r2SCAN meta-GGA predicts that CdZn2Te3 (#9) has a formation energy of -0.56 eV/atom.

r2SCAN meta-GGA gives Mn3ZnC (#221) a formation energy of -0.12 eV/atom.

r2SCAN meta-GGA predicts that corundum-type Mg4Ta2O9 (#165) has a formation energy of -3.10 eV/atom.

r2SCAN meta-GGA predicts that CaAu3Ga3 (#11) has a formation energy of -0.46 eV/atom.

r2SCAN meta-GGA predicts that La5Ru2 (#15) has a formation energy of -0.29 eV/atom.

Experiment gives Bi4GeTe7 (P-3m1) a formation enthalpy of -231.7 kJ/mol (powder, 298 K, EMF of concentration cells). HSE06+D3 gives Bi4GeTe7 (P-3m1) a formation energy of -0.23 eV/atom.

HSE06 hybrid DFT predicts that HfZr2N4 (#62) has a formation energy of -1.71 eV/atom.

HSEsol predicts that Ba16HfTi7Se32 (Cm) has a formation energy of -1.91 eV/atom.

r2SCAN+rVV10 gives wurtz-stannite Ag2CdGeS4 a formation energy of -0.43 eV/atom.

r2SCAN meta-GGA gives Y4SbO4(PO4)3 (#1) (spin-restricted) a formation energy of -3.02 eV/atom.

r2SCAN+rVV10 predicts that BiSbTe3 (#10) has a formation energy of -0.20 eV/atom.

r2SCAN meta-GGA gives KNaSi2O5 (#14) a formation energy of -2.74 eV/atom.

r2SCAN meta-GGA gives Hf2N (#136) a formation energy of -1.35 eV/atom.

r2SCAN+rVV10 gives Sc2Co3Si (#194) (spin-restricted) a formation energy of -0.48 eV/atom.

r2SCAN+rVV10 gives NaInSe2 (#166) (spin-restricted) a formation energy of -1.01 eV/atom.

r2SCAN meta-GGA gives Ti3Zn2In2 (Cmmm) a formation energy of -0.26 eV/atom.